Simulation summary

Calculations on a neutral In vacancy in In2GaAlO6 (P-6m2) (30-atom cell) with r²SCAN yield a calculated width of the largest electronic gap close to EF of 2.330 eV and a calculated energy gap between occupied and unoccupied states of 0.000 eV.
Calculations on cubic CdZr₃ (Pm3̄m, cubic) with LDA (VWN) yield a mean density of states in a window of roughly ±0.2 eV centred on EF of 0.914 states/eV per atom.
Calculations on tetragonal CuZrSi₂ (P4/nmm, tetragonal) with PBEsol yield a mean density of states in a window of roughly ±0.2 eV centred on EF of 0.397 states/eV per atom.
With r²SCAN, we obtain for monoclinic Ti₂SiGe₃ (100) (C2, monoclinic) (slab thickness = 8.7 Å) a mean density of states in a window of roughly ±0.2 eV centred on EF of 0.497 states/eV per atom.
Calculations on a substitutional Nb impurity at the Zr site (site 1 of 2) in monoclinic Zr₂HfGeO₈ (Pm, monoclinic) (substitution level 1/4) with PBEsol yield a unit-cell parameter a of 6.278 Å, a lattice constant b of 3.913 Å, a unit cell dimension c of 9.344 Å, an average of the 5 shortest interatomic distances from the doping site of 1.977 Å and a relative change in mean atomic volume of -1.202 %.
With PBE, we obtain for MnP-type CrP (100) (Pnma, orthorhombic) (slab thickness = 10.6 Å) (remark: doubtful) a work function φ of 4.89 eV.
Calculations on tetragonal NiCoBaAs₂ (100) (I4̄m2, tetragonal) (slab thickness = 7.9 Å) with PBEsol yield an average nearest-neighbor distance ⟨dNN⟩ of 2.471 Å, a separation of the film's two opposite outermost atomic planes of 6.284 Å and a shortest interatomic distance d_min of 2.227 Å.
With LDA, we obtain for the (10-10) surface of Zr2CO (R-3m) (4.7 Å film) a mean density of states in a window of roughly ±0.2 eV centred on EF of 0.704 states/eV per atom.
With vdW-DF-cx, we obtain for the (110) surface of CoCuAl2 (P4/mmm) (6.1 Å film) (remark: doubtful) a magnetic moment of 0.04 μ_B/atom.
With PBE, we obtain for monoclinic Ir₂SbAsS₂ (P2₁, monoclinic) (remark: doubtful: it includes the strain energy of another functional's geometry) a formation enthalpy of -0.44 eV per atom.
Experimentally, Ta (Im-3m) has a mean surface energy of 2.5 J/m² (at the melting point). Calculations on alpha-Ta (111) (slab thickness = 16.3 Å) with PET-MAD-S 1.6 (machine-learned potential) yield a surface energy γ of 2.98 J m⁻².
With PBE+D3(BJ), we obtain for the (100) surface of Cu2GaBS4 (I-4) (10.2 Å film) (remark: doubtful: it includes the strain energy of another functional's geometry) a surface energy γ of 1.35 J m⁻².
In the lab, TiO2 (P21/c) shows a volume of 8.68 Å³/atom (diffraction). Calculations on baddeleyite TiO₂ with SevenNet-0 (machine-learned potential) yield a volume per atom of 9.9 Å³/atom.
Calculations on TaNbP2 (Imm2) with PBE yield a mean density of states in a window of roughly ±0.4 eV centred on EF of 0.245 states/eV per atom.
As measured, ZnS (phase not stated) has an ionisation energy of 7.5 eV (photothreshold). Calculations on hexagonal ZnS (101̄0) (slab thickness = 13.1 Å) with PBE+D3 yield a valence band maximum below the vacuum level of 5.94 eV.
With PBEsol, we obtain for Al3GaPN3 (P63mc) (remark: doubtful: it includes the strain energy of another functional's geometry) an E_mix (ref. Al₃GaN₄ and Al₃GaP₄, both P63mc) of 172.1 meV per atom.
With HSEsol, we obtain for a substitutional Sb impurity at the Si site in rutile-type SiO₂ (substitution level 1/8) (remark: doubtful) a total spin moment per cell of 0.000 μB and a largest atomic spin magnetic moment of 0.000 μB.
Calculations on OsRuP4 (P21/c) with PBEsol yield a volume per atom of 14.4 Å³/atom.
With PBE, we obtain for orthorhombic Zn₂Cd₂TeSe₃ (Fmm2, orthorhombic) a hole effective mass (harmonic mean over directions) of 0.160 m0, a highest zone-center phonon frequency of the computed cell of 188.6 1/cm and an E_mix (ref. CdZnTe₂ and CdZnSe₂, both P4̄m2) of 9.484 meV per atom.
Calculations on a neutral Se antisite on the W site (next to 3 S and 3 Se) in hexagonal WSeS (P6̄m2, hexagonal) (36 atoms per supercell) with PBE+D3(BJ) yield an average outward movement of the atoms coordinating the defect site of 0.119 Å and a maximum host-atom displacement Δr_max of 0.195 Å.
With PBEsol, we obtain for the (010) surface of In2Al2PAs3 (Cm) (10.3 Å film) a valence band maximum below the vacuum level of 5.18 eV.
Calculations on a neutral S vacancy defect in rhombohedral Zn₂SSe (R3m, rhombohedral) (relative to the pure elements, supercell of 28 atoms) with PBEsol yield an E_form of 3.68 eV.
Calculations on monoclinic AlIn₃O₆ (Cm, monoclinic) with PBE yield a formation enthalpy of -1.80 eV per atom.
Calculations on a neutral Sn antisite on the Se site in trigonal SnTiS₃Se (P3m1, trigonal) (relative to the pure elements, supercell of 24 atoms) with PBE+D3(BJ) yield an E_form of 1.60 eV.